Simulation summary

crystal; symmetry; method; incompressibility [GPa]; measured
O1 Sc1 Ti1; Imma; DFT-r2SCAN; 141; -
Ni2AlP; P21/c; DFT-r2SCAN; 163; -
Cu1 S8 Sn4; F-43m; DFT-r2SCAN; 58; -
Ho2 O2 S1; P-3m1; r2SCAN+rVV10; 138; -
Er1 Fe6 Ge2 Sn4; P6/mmm; DFT-r2SCAN; 108; -
C2 Fe1 N2 Sr2; Ibam; DFT-r2SCAN; 104; -
Sc4ZrO; R-3m; DFT-r2SCAN; 81; -
CdIn4P4Se; R3m; r2SCAN+rVV10; 67; -
LaHo3S6; P21/m; DFT-r2SCAN; 78; -
SrLa8Co4; I4/m; DFT-r2SCAN; 29; -
tetragonal Nb4N3; -; r2SCAN+rVV10; 306; -
Zn(IO3)2; P21; r2SCAN+U; 37; bulk modulus = 21.6 GPa (powder, high-pressure X-ray diffraction)
Cu1 In1 S5 Zn3; C2221; r2SCAN+rVV10; 80; -
CaLu2O4; Cmcm; DFT-r2SCAN; 143; -
C4 Hf4 Zr1; P-1; DFT-r2SCAN; 201; -
Fe1 Mo2 O8 Tl1; Pnma; r2SCAN+U; 28; -